Computed values

monoclinic Al3Ga2In3N7P in #8; PBEsol; theoretical band gap: 0.00 eV
trigonal CuInTe2 (copper indium telluride) in #156, (11-20) slab, 6.6 Å film; PET-MAD-S 1.6 (machine-learned potential); surface energy σ: 0.31 J/m2
rhombohedral AsCdCs4P in #160; PBEsol; mean atomic volume: 44.7 Å^3/atom
D022 Al3Ti(100) surface, 7.6 Å film; r2SCAN (remark: doubtful: it includes the strain energy of another functional's geometry); surface energy σ: 1.98 J/m2
Sb2Se3, 2D sheet; PBE; valence band maximum below the vacuum level: 5.21 eV
orthorhombic InGa2Al2P5 (indium gallium aluminum phosphide) in #44; LDA; directionally averaged hole effective mass (harmonic mean): 0.256 m0; polycrystalline shear modulus in the Voigt-Reuss-Hill approximation: 46.37 GPa; modulus of elasticity (Hill average): 117.8 GPa; ν_VRH: 0.270; hardness (Vickers, empirical estimate): 7.001 GPa
trigonal Ti2NbN3 (titanium niobium nitride) in #164, O replacing N (ON) (next to 6 Ti), 1 in 12; PBE; lattice parameter a: 3.042 Å; unit cell dimension c: 7.519 Å; average distance from the dopant site to its 6 nearest neighbors: 2.229 Å; volumetric strain based on volume per atom: 0.410 %
Ni2GaAs in Pmn21, (100) surface, 10.4 Å film; LDA; total density of states (TDOS) at EF: 0.493 states/eV per atom
monoclinic AsPTa(100) surface in #12, 12.1 Å film; PBEsol; work function Φ: 4.72 eV
1T-PtSe2, 2D sheet, 1 layer; optB88-vdW (remark: doubtful: it includes the strain energy of another functional's geometry); energy of cleavage: 0.37 J/m2
rhombohedral NiPt intermetallic in #166; PET-OMat-S (machine-learned potential); mean atomic volume: 13.5 Å^3/atom
orthorhombic CoNiGe2 (cobalt nickel germanide) in #26, (010) slab, 5.9 Å film; PBE; average nearest-neighbor distance: 2.309 Å; film thickness t from the outermost nuclear positions: 4.494 Å; minimum interatomic distance: 2.291 Å
delafossite LaCuO2 in R-3m, (10-10) surface, 6.7 Å film; WC; valence band maximum below the vacuum level: 4.00 eV
trigonal PdNiIn3 intermetallic in #156, (11-20) slab, 8.9 Å film; PBEsol; surface energy σ: 1.04 J/m2
wurtzite ZnTe in P63mc; HSE06; theoretical max. energy gap near EF: 2.361 eV; theoretical energy of the lowest unoccupied state relative to the highest occupied state: 2.361 eV; vs experiment: ZnTe (P63mc): band gap 2.3 eV (nanostructure, micro-photoluminescence of single nanowires at room temperature)
GeSi3 in P3m1; PBE; mean atomic volume: 21.2 Å^3/atom